[GGA-PBEsol] rock salt lithium bromide [Fm-3m, No. 225]: volume per atom = 20 Å3/atom; vs expt.: volume = 20.81 Å³/atom (diffraction)
[GGA-PBEsol] wurtzite cadmium sulfide [P63mc, No. 186]: lowest q = 0 optical phonon frequency ν_opt (minus sign if imaginary) = 44.09 cm⁻¹, isotropic average of the lattice thermal conductivity tensor at room temperature = 14.11 W/m·K, lattice thermal conductivity κ⊥ (normal to c) at room temperature = 13.92 W/m·K, phonon thermal conductivity along the c-axis at room temperature = 14.47 W/m·K, directionally averaged lattice thermal conductivity at room temperature without isotope scattering = 14.86 W/m·K; vs expt.: thermal conductivity = 20 W/(m K) (283 K, handbook value), thermal conductivity = 14 W/(m K) (greenockite, in the basal plane), thermal conductivity = 0.2 W/(cm K) (wurtzite, along c)
[r²SCAN] rock salt yttrium monosulfide [Fm-3m, No. 225]: e-ph coupling constant = 0.744, electronic mean free path at room temperature = 4.009 nm
[r²SCAN] lithium arsenide [P63/mmc, No. 194]: mass density = 2.508 g/cm^3, average nearest-neighbor distance ⟨dNN⟩ = 2.535 angstrom, lattice constant a = 4.342 angstrom, unit-cell parameter c = 7.766 angstrom, ⟨dNN⟩ (As site, 11-fold coordination) = 2.692 angstrom; vs expt.: density = 2.45 g/cm³ (Na3As type, X-ray density), a = 4.377, c = 7.801 Å (Na3As type)